First-principles data

Calculations on CoTiSbO₆ (space group No. 102) with PBE+U yield a formation energy of -2.22 eV/atom.
Calculations on Mo₃ReS₈ (space group No. 25) (-1.6% biaxial strain parallel to (010)) with rev-vdW-DF2 yield a mean atomic volume of 17.3 Å³/atom.
With DFT (PBE), we obtain for CuAu-ordered Ga₂PAs (remark: without LO-TO splitting) a highest-frequency Γ mode without LO–TO splitting of 332 cm^-1.
With DFT (PBE), we obtain for kesterite Cu₂ZnSnSe₄ (space group No. 82) (+2% biaxial strain parallel to (001)) a mean atomic volume of 24.4 Å³/atom. Experimentally, unstrained Cu2ZnSnSe4 (I-42m) has a volume of 22.93 Å³/atom (diffraction).
Calculations on TiSiO₄ (space group No. 5) ([001] axis strained uniaxially by +3%) with r2SCAN meta-GGA yield a mean atomic volume of 18.6 Å³/atom.
With DFT-LDA, we obtain for GeSiO4 (space group C2) (+0.8% biaxial strain in the (001) plane) a theoretical E_gap of 4.36 eV.
With PBE+D3(BJ), we obtain for Cu₆SeS₅ (space group No. 156) (under 1.5 GPa) a theoretical E_gap of 0.00 eV.
With GW (G₀W₀@LDA), we obtain for cubic SrTiO₃ ([110] axis strained uniaxially by +1.2%) a theoretical E_gap of 3.32 eV. Measurements on unstrained SrTiO3 (Pm-3m) find a band gap of 3.2 eV (bulk).
Calculations on orthorhombic tridymite (SiO₂) (space group No. 20) (-1% biaxial strain parallel to (001)) with PBE+D3(BJ) yield a mean atomic volume of 13.2 Å³/atom. In experiments on unstrained SiO2 (C2221), the volume is 15.08 Å³/atom (diffraction).
With DFT (PBE), we obtain for Ta₃VO₁₀ (space group No. 81) (remark: doubtful) a harmonic average of the effective mass of holes over crystal directions of 1.717 m₀.
Calculations on KMgYN2 (space group P-4m2) with TPSS (remark: without LO-TO splitting) yield a highest-frequency Γ mode without LO–TO splitting of 507 cm^-1.
With PBE+D3(BJ), we obtain for Ag₂Ga₂SSe₃ (space group No. 156) a ρ of 5.372 g/cm^3, a mean nearest-neighbor separation of 2.485 Å, a lattice constant a of 3.862 Å, a cell length c of 14.94 Å and a mean distance between the silver site and the 4 closest atoms of 2.502 Å.